Within DFT-PBEsol, a neutral O monovacancy (site 2 of 6) in Hf₃ZrO₈ (space group Amm2) (24-atom cell) is found to have a calculated maximum gap around the Fermi energy of 2.690 eV and a calculated occupied-unoccupied gap of 1.089 eV. Within HSE06@PBE, As substituting for P (next to 4 In) in AlIn2Ga2P5 (space group I-4m2) (1 in 25) is found to have a calculated maximum gap around the Fermi energy of 1.781 eV and a calculated occupied-unoccupied gap of 1.781 eV. Within HSE06@PBE, a neutral Na-on-Li antisite in LiNaAg2O2 (space group C2/c) (24-atom cell) is found to have a calculated maximum gap around the Fermi energy of 2.083 eV and a calculated occupied-unoccupied gap of 2.083 eV. Pb substituting for Ga in InGaAl2O6 (space group R3) (1 in 4) was studied in DFT-r2SCAN, where its calculated maximum gap around the Fermi energy equals 1.513 eV and its calculated occupied-unoccupied gap equals 0.226 eV. Within revTPSS, a sheet of MoSSe is found to have a calculated maximum gap around the Fermi energy of 1.711 eV and a calculated occupied-unoccupied gap of 1.711 eV. Within r²SCAN+D3(BJ), AgCu₃O₂ (space group R-3m) is found to have a calculated maximum gap around the Fermi energy of 0.944 eV and a calculated occupied-unoccupied gap of 0.944 eV. Within DFT-PBEsol, Cu on the Zn site in ScZnAlO₄ (space group R3m) (1 in 4) is found to have a calculated maximum gap around the Fermi energy of 2.296 eV and a calculated occupied-unoccupied gap of 0.000 eV. Within DFT-PBEsol, S on the N site in Sr₂NI (strontium nitride iodide) (space group R-3m) (1 in 7) is found to have a calculated maximum gap around the Fermi energy of 1.692 eV and a calculated occupied-unoccupied gap of 0.000 eV. Within HSE06@PBE, 8H-zinc sulphide is found to have a calculated maximum gap around the Fermi energy of 3.191 eV and a calculated occupied-unoccupied gap of 3.191 eV. In the lab, ZnS (P63mc) shows a band gap of 3.83 eV (8H). Within DFT-PBE, Ga substituting for Zr in BaSrZrTiO6 (space group F-43m) (1 in 4) is found to have a calculated maximum gap around the Fermi energy of 2.493 eV and a calculated occupied-unoccupied gap of 0.000 eV. S on the N site (site 4 of 4) in α-silicon nitride (1 in 16) was studied in DFT-PBE (remark: doubtful: the moment doesn't fit the electron count, so bands are partly filled on this k-mesh), where its calculated maximum gap around the Fermi energy equals 4.021 eV and its calculated occupied-unoccupied gap equals 0.000 eV. Experimentally, undoped Si3N4 (P31c) has an optical gap of 5.6 eV (powder, diffuse reflectance edge). Within DFT-PBEsol, KMgSb (space group P63mc) is found to have a calculated maximum gap around the Fermi energy of 0.576 eV and a calculated occupied-unoccupied gap of 0.576 eV. MgCdZn4O6 (space group P2/m) was studied in PBE0@PBE, where its calculated maximum gap around the Fermi energy equals 3.069 eV and its calculated occupied-unoccupied gap equals 3.069 eV. Within DFT-PBEsol, Re substituting for Cr in C40 CrSi2 (space group P6222) (1 in 9) (remark: doubtful: the moment doesn't fit the electron count, so bands are partly filled on this k-mesh) is found to have a calculated maximum gap around the Fermi energy of 0.233 eV and a calculated occupied-unoccupied gap of 0.000 eV. In experiments on undoped CrSi2 (C40, P6222), the band gap is 0.35 eV (single crystal). Within HSE06@PBE, a neutral Se vacancy in Cd2TeSe (space group P-4m2) (32-atom cell) is found to have a calculated maximum gap around the Fermi energy of 1.439 eV and a calculated occupied-unoccupied gap of 1.439 eV. Within DFT (LDA), neutral Cd on the Mg site (site 1 of 3) in Mg₃Cd₃SeTe₅ (space group P3m1) (36-atom cell) is found to have a calculated maximum gap around the Fermi energy of 0.543 eV and a calculated occupied-unoccupied gap of 0.543 eV. Within DFT-PBEsol, a neutral Al-on-In antisite (site 1 of 2) in In2Al3P5 (space group Cm) (30-atom cell) is found to have a calculated maximum gap around the Fermi energy of 1.228 eV and a calculated occupied-unoccupied gap of 1.228 eV. Within AM05, a neutral H interstitial in B2PAs (space group P-4m2) (32-atom cell) (remark: doubtful) is found to have a calculated maximum gap around the Fermi energy of 0.215 eV. ScInAl2O6 (space group P-3m1) was studied in DFT-PBEsol, where its calculated maximum gap around the Fermi energy equals 2.900 eV and its calculated occupied-unoccupied gap equals 2.900 eV. A neutral Fe monovacancy in loellingite iron diarsenide (24-atom cell) was studied in PBE0, where its calculated maximum gap around the Fermi energy equals 0.682 eV and its calculated occupied-unoccupied gap equals 0.682 eV. Experiment gives undoped FeAs2 (marcasite/loellingite type, Pnnm) a band gap of 0.22 eV (thermal gap, from slope Eg/2kT, intrinsic above 170 K, resistivity vs temperature). Within DFT-PBE, Zn on the Ag site in AgCl (silver(I) chloride) (space group R-3m) (under -3% of biaxial strain in the (111) plane, 1 in 16) is found to have a calculated maximum gap around the Fermi energy of 0.830 eV and a calculated occupied-unoccupied gap of 0.000 eV. Experimentally, undoped AgCl (phase not stated) has a band gap of 3.3 eV (single crystal, 4.2 K, indirect). Within LAK, GaAlO₃ (space group Cm) is found to have a calculated maximum gap around the Fermi energy of 3.970 eV and a calculated occupied-unoccupied gap of 3.970 eV. As measured, GaAlO3 (alloy, R-3c) has a band gap of 6.45 eV (film, XPS energy-loss onset). Zn on the Li site (6-fold site) in Li₂TiMoO₆ (space group R3) (25% Zn) was studied in PW91 (remark: doubtful), where its calculated maximum gap around the Fermi energy equals 2.078 eV. Ba on the La site in LaAlTe₃ (space group I-4m2) (1 in 5) was studied in DFT (LDA), where its calculated maximum gap around the Fermi energy equals 0.209 eV and its calculated occupied-unoccupied gap equals 0.000 eV. Fe on the Pt site in half-Heusler ScPtSb (1 in 8) was studied in DFT-r2SCAN (remark: doubtful: the moment doesn't fit the electron count, so bands are partly filled on this k-mesh), where its calculated maximum gap around the Fermi energy equals 0.578 eV and its calculated occupied-unoccupied gap equals 0.000 eV. W₄Se₇Te (space group P3m1) was studied in PBE+D3(BJ), where its calculated maximum gap around the Fermi energy equals 0.682 eV and its calculated occupied-unoccupied gap equals 0.682 eV. Pb on the Sb site in skutterudite iridium triantimonide (1 in 24) was studied in DFT-HSE06, where its calculated maximum gap around the Fermi energy equals 0.215 eV, its total spin moment per cell equals 1 μ_B and its highest spin moment of any atom equals 0.034 μ_B. As substituting for S (site 1 of 3) in Hf2ZrS6 (space group P-3m1) (1 in 24) was studied in PBE0 (remark: doubtful: a missing or small moment may come from starting with too little spin, or none), where its calculated maximum gap around the Fermi energy equals 0.981 eV, its calculated occupied-unoccupied gap equals 0.000 eV, its total spin moment per cell equals 0.000 μ_B and its highest spin moment of any atom equals 0.000 μ_B. Within DFT-r2SCAN, MgZn₄O₅ (space group R3m) is found to have a calculated maximum gap around the Fermi energy of 1.440 eV and a calculated occupied-unoccupied gap of 1.440 eV. Experimentally, Mg0.2Zn0.8O (wurtzite, P63mc) has a band gap of 3.58 eV (film, 300 K, UV-Vis transmittance and reflectance). Ga on the Si site (site 2 of 2) in GeSi₂N₄ (space group P2₁/m) (1 in 8) was studied in HSEsol, where its calculated maximum gap around the Fermi energy equals 4.109 eV and its calculated occupied-unoccupied gap equals 0.000 eV. Cd2Zn3S5 (space group Cm) was studied in DFT-HSE06, where its calculated maximum gap around the Fermi energy equals 2.640 eV and its calculated occupied-unoccupied gap equals 2.640 eV. Within DFT-PBEsol, F on the O site (next to 4 Y) in Y₃ScO₆ (space group P3m1) (1 in 18) (remark: doubtful: the moment doesn't fit the electron count, so bands are partly filled on this k-mesh) is found to have a calculated maximum gap around the Fermi energy of 3.751 eV and a calculated occupied-unoccupied gap of 0.000 eV.